According to GGA-PBEsol, SrLaAuIn (F-43m) (remark: without LO-TO splitting) has a top optical phonon of 126 cm⁻¹. At the GFN1-xTB (tight binding) level, TiS₂ (titanium disulfide) (P2₁/c) shows a volume of 17.3 Å³ per atom. In the lab, TiS2 (C2/m) shows a volume of 39.12 Å³/atom (diffraction). At the LDA level, KNaS (P6₃/mmc) (remark: doubtful: it relaxed to a cell whose proportions differ from the given one's by over 8%) shows a hole mass (harmonic mean over directions) of 0.630 m_e, a shear modulus (Hill average) of 17.53 GPa, a Young's modulus (Hill average) of 42.78 GPa, an elastic constant C11 of 70.82 GPa and an elastic constant C12 of 25.70 GPa. According to GGA-PBEsol, Al₄N₃P (P3m1) has a lowest optical phonon at the zone centre (negative if imaginary) of 98.44 cm⁻¹. At the GGA-PBEsol level, LaWN₃ (lanthanum tungsten nitride) (P2₁/m) (remark: without LO-TO splitting) shows a top optical phonon of 937 cm⁻¹. According to HSE, Zr₂VB₄ (Immm) (+2.4% biaxial strain in (001), no Poisson relaxation) has a computed band gap of 0.00 eV. At the GGA-PBEsol level, delafossite InCuO2 (R-3m) shows a computed band gap of 0.41 eV. At the r²SCAN level, BaCa₂O₃ (Immm) shows an energy of formation of -2.96 eV per atom. At the MACE-MPA-0 (machine-learned potential) level, LaGd₂Al₃Te₆ (P1) shows a shear modulus (Hill average) of 27.65 GPa, a Young's modulus (Hill average) of 69.10 GPa, a highest zone-centre vibration of the computed cell of 244.1 cm⁻¹, an energy of mixing from LaAlTe2 and GdAlTe2 in the Pm structure of 4.156 meV/atom, a Poisson's ratio (Hill average) of 0.250 and a longitudinal speed of sound in a polycrystal of 3.608 km/s. At the HSE level, HfZrTi₂Nb₂N₆ (Amm2) shows a computed band gap of 0.00 eV. At the r²SCAN level, LaYRu₂Co₂B₄ (C222) (ε_[100] = +1.5%, uniaxial) shows a lowest optical phonon at the zone centre (negative if imaginary) of 109.0 cm⁻¹. At the r²SCAN level, Cu4P (I4/m) shows a volume of 11.8 Å³ per atom. At the r²SCAN level, TiPtNi₂ (P4/mmm) shows a resistivity times mean free path, ρλ (in the basal plane) of 34.42 10⁻¹⁶ Ω m² and a resistivity times mean free path, ρλ (along c) of 45.23 10⁻¹⁶ Ω m². At the GGA-PBEsol level, Mo2CuRh (P4/mmm) shows a density of states within about 0.2 eV of the Fermi level of 1.002 states/eV per atom, a mean Fermi velocity of 3.574 10⁵ m/s, a shear modulus (Hill average) of 95.03 GPa, a Young's modulus (Hill average) of 254.1 GPa, an elastic constant C11 of 323.2 GPa and an elastic constant C12 of 251.9 GPa. According to GGA-PBEsol, MgBeGe₂As₄ (I4̄) (remark: doubtful) has a static permittivity of 15.4. According to GGA-PBEsol, PbZnSn₂Se₄ (Pmmm) has a shear modulus (Hill average) of 25.84 GPa, a Young's modulus (Hill average) of 67.56 GPa, a Poisson's ratio (Hill average) of 0.307, a longitudinal speed of sound in a polycrystal of 3.665 km/s, a transverse speed of sound in a polycrystal of 1.932 km/s and an elastic Debye temperature of 220.6 K. According to GGA-PBEsol, Rh₂PtIn (I4/mmm) has a computed band gap of 0.00 eV. At the r²SCAN level, PbGe₂Te₃ (Cm) shows a hole mass (harmonic mean over directions) of 0.226 m_e, a shear modulus (Hill average) of 16.45 GPa, a Young's modulus (Hill average) of 41.17 GPa, a Poisson's ratio (Hill average) of 0.251 and a longitudinal speed of sound in a polycrystal of 2.758 km/s. At the LDA (VWN) level, Y₃InO (Pm3̄m) (in the unit cell of Y₃AlO) shows a density of states within about 0.2 eV of the Fermi level of 0.547 states/eV per atom. According to RS-DDH, Ba2AuAs (Fm-3m) has a computed band gap of 0.82 eV. According to LDA, HfW₃Se₇Te (P3m1) (remark: doubtful: it includes the strain energy of another functional's geometry) has an energy of formation of -0.61 eV per atom. At the LDA level, CdZn₃TeSSe₂ (Amm2) shows a shear modulus (Hill average) of 23.70 GPa, a Young's modulus (Hill average) of 63.09 GPa, a highest zone-centre vibration of the computed cell of 272.6 cm⁻¹, a Poisson's ratio (Hill average) of 0.331, a longitudinal speed of sound in a polycrystal of 4.127 km/s and a transverse speed of sound in a polycrystal of 2.074 km/s. According to r²SCAN, ZrSi₂CGe₂ (Imm2) (remark: without LO-TO splitting) has a top optical phonon of 755 cm⁻¹. According to PET-OMat-S (machine-learned potential), AgInGeTe4 (I-4) has a volume of 35.7 Å³ per atom. According to r²SCAN, InScAl₃N₅ (R3m) (remark: without LO-TO splitting) has a top optical phonon of 830 cm⁻¹. At the AM05 level, Zr₂NbC₂N (P3̄m1) shows a density of states within about 0.2 eV of the Fermi level of 0.253 states/eV per atom. According to HSE, BaTa₂As₂O₁₁ (R3̄m) (-2.4% isotropic strain within the (112̄0) plane) has a computed band gap of 4.41 eV. At the PET-OMAD-S (machine-learned potential) level, Sc₃ZnS (Pm3̄m) shows a shear modulus (Hill average) of 41.08 GPa, a Young's modulus (Hill average) of 104.4 GPa, an elastic constant C11 of 196.4 GPa, an elastic constant C12 of 15.48 GPa, an elastic constant C44 of 22.67 GPa and a Poisson's ratio (Hill average) of 0.271. At the MACE-MPA-0 (machine-learned potential) level, Nb5Cr (Cmmm) shows a lowest optical phonon at the zone centre (negative if imaginary) of 112.1 cm⁻¹. According to GGA-PBEsol, TaMoGa (I4mm) has a resistivity times mean free path, ρλ (mean over directions) of 22.26 10⁻¹⁶ Ω m², a resistivity times mean free path, ρλ (in the basal plane) of 26.44 10⁻¹⁶ Ω m², a resistivity times mean free path, ρλ (along c) of 16.91 10⁻¹⁶ Ω m², a Poisson's ratio (Hill average) of 0.285, a longitudinal speed of sound in a polycrystal of 5.315 km/s and a transverse speed of sound in a polycrystal of 2.914 km/s. At the LDA level, InGeS (R3̄m) shows an energy of formation of -0.39 eV per atom. According to GGA-PBEsol, ScMnNiPt (F-43m) (on the lattice of ScMnRhPt) has a net moment of 1.12 μB per atom.